Cd3Hg2S3Se2 (No. 160), (0001) plane strained biaxially by -0.5% | GGA-PBE (remark: without LO-TO splitting) | highest zone-center phonon frequency 269 cm-1
Cl6K2PbSn (No. 123) | PET-MAD-S 1.6 (machine-learned potential) (remark: without LO-TO splitting) | highest zone-center phonon frequency 252 cm-1
Al4AsNSb2 (No. 160) | MACE-MPA-0 (machine-learned potential) (remark: without LO-TO splitting) | highest zone-center phonon frequency 658 cm-1
LaGe3 (Pm-3m) | r²SCAN (remark: without LO-TO splitting) | highest zone-center phonon frequency 178 cm-1
Li5Cl4Br (I4/mmm), at 8 GPa | r²SCAN+rVV10 (remark: without LO-TO splitting) | highest zone-center phonon frequency 438 cm-1; vs expt.: LiBr0.2Cl0.8 (alloy, Fm-3m): highest zone-centre phonon = 189 cm⁻¹ (film, 295 K, far-infrared transmission minimum)
rock salt SrTe (No. 225) | PET-OMat-S (machine-learned potential) (remark: without LO-TO splitting) | highest zone-center phonon frequency 110 cm-1
Ir2MgSi (No. 225) | PET-OMat-S (machine-learned potential) (remark: without LO-TO splitting) | highest zone-center phonon frequency 367 cm-1
zinc-blende InP (F-43m), -0.5% biaxial strain in the (001) plane | GGA-PBE (remark: without LO-TO splitting) | highest zone-center phonon frequency 286 cm-1; vs expt.: unstrained InP (zinc blende, F-43m): highest zone-centre phonon = 302 cm⁻¹ (confocal micro-Raman)
IIn, atomically thin sheet | GGA-PBEsol (remark: without LO-TO splitting) | highest zone-center phonon frequency 106 cm-1
AlGaIn2O6 (No. 187) | GGA-PBEsol (remark: without LO-TO splitting) | highest zone-center phonon frequency 717 cm-1
SnGe (F-43m), +3% biaxial strain in the (001) plane | PET-OMAD-S (machine-learned potential) (remark: without LO-TO splitting) | highest zone-center phonon frequency 220 cm-1
BaCaFeH6 (F-43m) | GGA-PBEsol (remark: without LO-TO splitting) | highest zone-center phonon frequency 1660 cm-1
GeSi3 (R3m), +3% biaxial strain in the (0001) plane | GGA-PBE (remark: without LO-TO splitting) | highest zone-center phonon frequency 464 cm-1; vs expt.: Si0.75Ge0.25 (diamond-type random alloy, Fd-3m): highest zone-centre phonon = 502 cm⁻¹ (film, 300 K, Raman scattering)
CdK2P2Zn (No. 187) | r²SCAN (remark: without LO-TO splitting) | highest zone-center phonon frequency 326 cm-1
diamond-cubic Ge (Fd-3m) | MS2 (remark: without LO-TO splitting) | highest zone-center phonon frequency 302 cm-1; vs expt.: highest zone-centre phonon = 300 cm⁻¹ (at room temperature, by Raman spectroscopy, on intrinsic Ge)
Ca2GaO6Ta (No. 87), in the Sr2GaTaO6 lattice | GGA-PBEsol (remark: without LO-TO splitting) | highest zone-center phonon frequency 791 cm-1
Mg2YVO6 (Cc) | PET-OMat-S (machine-learned potential) (remark: without LO-TO splitting) | highest zone-center phonon frequency 803 cm-1
Co2Si (Fm-3m) | SevenNet-l3i5 (machine-learned potential) (remark: without LO-TO splitting) | highest zone-center phonon frequency 456 cm-1
AsGa2P (No. 156), in the In2PAs lattice | SevenNet-0 (machine-learned potential) (remark: without LO-TO splitting) | highest zone-center phonon frequency 277 cm-1
AlGaO3 (No. 155), P = 2.5 GPa | GGA-PBE (remark: without LO-TO splitting) | highest zone-center phonon frequency 692 cm-1
L10 AuAg (P4/mmm), +3% uniaxial strain along [100] | PBE+D3(BJ) (remark: without LO-TO splitting) | highest zone-center phonon frequency 171 cm-1
GeSi (No. 1), P = 2.5 GPa | Tersoff (force field) (remark: doubtful: it relaxed to a cell whose proportions differ from the given one's by over 8%; without LO-TO splitting) | highest zone-center phonon frequency 598 cm-1; vs expt.: Si0.5Ge0.5 (diamond-type random alloy, Fd-3m): highest zone-centre phonon = 490 cm⁻¹ (film, 300 K, Raman scattering)
CuS (No. 131) | DFT-LDA (remark: without LO-TO splitting) | highest zone-center phonon frequency 372 cm-1; vs expt.: CuS (P63/mmc): highest zone-centre phonon = 475 cm⁻¹ (film, Raman spectroscopy)
GaSb (No. 186), in the InSb lattice | GGA-PBE (remark: without LO-TO splitting) | highest zone-center phonon frequency 162 cm-1; vs expt.: unstrained GaSb (zinc blende, F-43m): highest zone-centre phonon = 225.6 cm⁻¹ (Raman scattering)
Pb7Pt2Sn (No. 8) | PET-OMAD-S (machine-learned potential) (remark: without LO-TO splitting) | highest zone-center phonon frequency 130 cm-1
CdO3Sn (No. 155), +3% biaxial (0001) strain at constant perpendicular cell length | MACE-MPA-0 (machine-learned potential) (remark: without LO-TO splitting) | highest zone-center phonon frequency 557 cm-1
O6Sr2TiZr (No. 123) | PET-OMat-S (machine-learned potential) (remark: without LO-TO splitting) | highest zone-center phonon frequency 796 cm-1
luzonite AlAs4Ga3 (No. 215) | r²SCAN (remark: without LO-TO splitting) | highest zone-center phonon frequency 360 cm-1
GaBN2 (P-6m2) | DFT-LDA (remark: without LO-TO splitting) | highest zone-center phonon frequency 1075 cm-1
Sb2Se2Te (R-3m), -2% biaxial strain in the (0001) plane | PBE+D3(BJ) (remark: without LO-TO splitting) | highest zone-center phonon frequency 202 cm-1
Bi2Te3 (R-3m), +0.8% biaxial strain in the (0001) plane | GFN1-xTB (tight binding) (remark: without LO-TO splitting) | highest zone-center phonon frequency 173 cm-1; vs expt.: unstrained Bi2Te3 (tetradymite, R-3m): highest zone-centre phonon = 134 cm⁻¹ (Raman spectroscopy)
Ge3Sn (No. 164), (0001) plane strained biaxially by +3% | GGA-PBE (remark: without LO-TO splitting) | highest zone-center phonon frequency 249 cm-1